Simulation summary

| Crystal | Symmetry | System | Method | Result | experiment |
|---|---|---|---|---|---|
| La₃Sc₂Ga₃O₁₂ garnet | - | - | r2SCAN | calculated Kane energy at the minimum direct band gap 1.90 eV | - |
| strontium metavanadate (SrV₂O₆) | C2/c | - | r2SCAN+U | magnetization M 0.00 μB per atom | - |
| Mn2FeTaO6 | R3 | - | r2SCAN | density 6.65 g/cm^3; energy relative to competing phases 29 meV/atom; cohesive energy E_c 5.90 eV atom⁻¹ | - |
| BaGa₂H₂ | P-3m1 | - | r2SCAN | average volume per atom 17.5 Å³/atom | volume 17.40 Å³/atom (diffraction) |
| AgAs₂Ga₃Te₂ | P-4m2 | - | r2SCAN+rVV10 | shear elastic modulus 26 GPa; Young's modulus (Y) 68 GPa | - |
| Al₂Ge₄O₁₂ | P-1 | temperature: 300, grain: 20, mass of: Al, mass: 69.7 | Boltzmann equation in r2SCAN+rVV10, with Al's mass set to 69.7 | κ_l,avg (T = 300 K, grain size 20 nm, BTE/r2SCAN, mass of one species altered) 4.60 W m⁻¹ K⁻¹ | - |
| Pd4Al3Ge | R3 | - | r2SCAN | rms group velocity of electrons at the Fermi energy 7.74 10⁵ m/s; plasma frequency ω_p along a 4.53 eV; ħω_p,b 4.53 eV; ħω_p,c 4.58 eV | - |
| As₃Be₂PSi₂ | C2 | - | DD-r2SCANH with spin-orbit coupling | calculated bandgap energy 1.66 eV | - |